Calculated properties

| Crystal | Symmetry | Case | experiment | Functional | Remark | Result |
|---|---|---|---|---|---|---|
| orthorhombic Ge2N2O | Cmc2_1 | - | Ge2N2O (phase not stated): refractive index 1.8 (film, GeO2 layer nitrided by long ammonia anneal) | PBE | - | mean electronic relative permittivity 4.145; long-wavelength refractive index (mean over directions) 2.036 |
| AgAsO3 | R3m | - | - | PBE | - | lowest optical phonon at the zone centre (negative if imaginary) -116.6 cm⁻¹ |
| orthorhombic GeS | - | -1.5% isotropic strain within the (100) plane | - | LDA | - | electron effective mass 0.24 m_e |
| NaMgSb | P4/nmm | - | - | PBE+D2 | - | calculated band gap 1.04 eV |
| Ga3AlAs4 | P3m1 | +3.6% uniaxial strain along [0001], other dimensions held | - | r2SCAN | - | lowest optical phonon at the zone centre (negative if imaginary) 58.40 cm⁻¹ |
| γ-TaNO | - | +1.6% isotropic strain within the (001) plane | unstrained TaNO (C2/m): smallest direct gap 2.59 eV (powder, optical) | r2SCAN | - | calculated smallest direct gap 2.796 eV |
| monoclinic AlInAsSb | Pm | uniaxial strain ε = +1.5% along [100] | - | PBE+D3 | - | energy relative to the unstrained cell 1.499 meV/atom; uniaxial stress, positive in tension 1.085 GPa |
| CsCl-type CsBr | - | +2.4% isotropic strain within the (110) plane | unstrained CsBr (CsCl type, Pm-3m): band gap 7.3 eV (mostly low-temperature values) | HSE06@PBE | - | calculated band gap 5.58 eV |
| MgCd2Se3 | I-4m2 | - | - | MACE-MPA-0 (machine-learned potential) | - | volume 29.2 Å³/atom |
| trigonal WZrN2 | P-3m1 | - | - | LDA (VWN) | - | density of states within about 0.2 eV of the Fermi level 0.285 states/eV per atom; mean Fermi velocity 3.980 10⁵ m/s |
| rock-salt VC | Fm-3m | +1.6% isotropic strain within the (001) plane | - | PBEsol | without LO-TO splitting | highest zone-center phonon 586 cm-1 |
| Pb2SiC | Cm | - | - | PBE | - | volume 22.9 Å³/atom |
| M'-TaYO4 | P2/c | (100) in-plane biaxial strain of +1%, no out-of-plane cell relaxation | - | AM05 | - | energy relative to the unstrained cell 2.553 meV/atom; mean in-plane stress, positive in tension 3.254 GPa |
| thortveitite-type Mn2P2O7 | C2/m | -0.5% isotropic strain within the (100) plane | - | HSE06 | - | largest spin moment on one atom 4.595 μB |
| ordered In0.5Ga0.5Se | - | freestanding sheet | - | optB86b-vdW | doubtful | electron affinity 4.44 eV |
| Mg2SSe | Cm | - | - | PBEsol | - | electron effective mass 0.22 m_e |